First-principles data

[GW (G0W0 from PBE)] rock-salt calcium monoselenide, 1.5 GPa: theoretical electronic band gap = 3.48 eV; vs experiment: CaSe (Fm-3m) at ambient pressure: band gap = 3.85 eV
[HSE06@PBE] cubic aluminium antimonide: theoretical electronic band gap = 1.73 eV; vs experiment: band gap = 1.58 eV (sphalerite, 300 K, indirect)
[HSEsol] dicopper oxide (space group Pn3̄m): theoretical electronic band gap = 2.09 eV; vs experiment: band gap = 2.17 eV (300 K, direct)
[GLLB-SC] Ga₂AlN₃ (space group I4̄m2): theoretical electronic band gap = 3.96 eV; vs experiment: Ga2AlN3 (alloy, P63mc): band gap = 4.09 eV (film, photoluminescence peak)
[DFT (LDA)] antifluorite dilithium selenide: theoretical electronic band gap = 3.04 eV
[rev-vdW-DF2] In3BN4 (space group R-3m): theoretical electronic band gap = 0.00 eV
[DFT (r2SCAN)] tetragonal PbTiO3 (space group P4mm), -2.4% biaxial strain in the (001) plane, other dimensions held: theoretical electronic band gap = 1.92 eV
[GW (G0W0 from PBE)] zinc-blende ZnSe (space group F-43m), -1% uniaxial strain along [001]: theoretical electronic band gap = 2.34 eV; vs experiment: unstrained ZnSe (zincblende, F-43m): band gap = 2.67 eV
[HSE06@PBE] NaCl-type calcium monosulfide, under uniaxial strain of +2.4% in the [001] direction: theoretical electronic band gap = 3.54 eV; vs experiment: unstrained CaS (Fm-3m): band gap = 4.41 eV
[GW (G0W0 from PBE)] B3 beryllium telluride: theoretical electronic band gap = 2.83 eV; vs experiment: band gap = 2.8 eV (zinc blende, 300 K, indirect, optical reflection)
[WC] B2 titanium monoaluminide: theoretical electronic band gap = 0.00 eV; vs experiment: TiAl (phase not stated): band gap = 0 eV (metallic, no gap)
[DFT-PBEsol] PbSnSeTe (space group R3m) (remark: doubtful: the gap is so narrow that the bands may be crossed or inverted): theoretical electronic band gap = 0.09 eV
[DFT-PBE] cubic zinc telluride: theoretical electronic band gap = 1.09 eV; vs experiment: band gap = 2.26 eV (298 K)
[HSE06@PBE] c-boron monophosphide: theoretical electronic band gap = 1.96 eV; vs experiment: band gap = 2.1 eV
[TPSS] Ga₂InN₃ (space group P3m1): theoretical electronic band gap = 0.26 eV
[HSE06@PBE] LiF (space group Fm-3m): theoretical electronic band gap = 11.44 eV; vs experiment: band gap = 13.6 eV (NaCl structure)
[LAK] Ta₂Co (space group I4/mcm): theoretical electronic band gap = 0.00 eV; vs experiment: band gap = 0 eV (C16, a metal, no gap)
[DFT (r2SCAN)] CsAu₃Se₂ (space group P3̄m1): theoretical electronic band gap = 2.27 eV
[DFT (r2SCAN)] AgIn (space group P6̄m2): theoretical electronic band gap = 0.00 eV
[HSE06@PBE] zinc-blende gallium monoarsenide: theoretical electronic band gap = 1.13 eV; vs experiment: band gap = 1.42 eV (300 K)
[DFT-PBEsol] CuPt-ordered InGaAs₂: theoretical electronic band gap = 0.00 eV; vs experiment: Ga0.5In0.5As (alloy): band gap = 0.8 eV (polycrystal, 100 K, direct, n = 5e16 to 2.5e18 cm-3, photoconductivity)
[GLLB-SC] GaBAs2 (space group R3m), +0.8% biaxial strain in the (0001) plane: theoretical electronic band gap = 0.52 eV
[DFT-PBE] CaGaSiH (space group P3m1): theoretical electronic band gap = 0.27 eV
[DFT (r2SCAN)] zinc-blende CdTe (space group F-43m), at 4.5 GPa: theoretical electronic band gap = 1.45 eV; vs experiment: CdTe (cubic, F-43m) at ambient pressure: band gap = 1.44 eV (direct)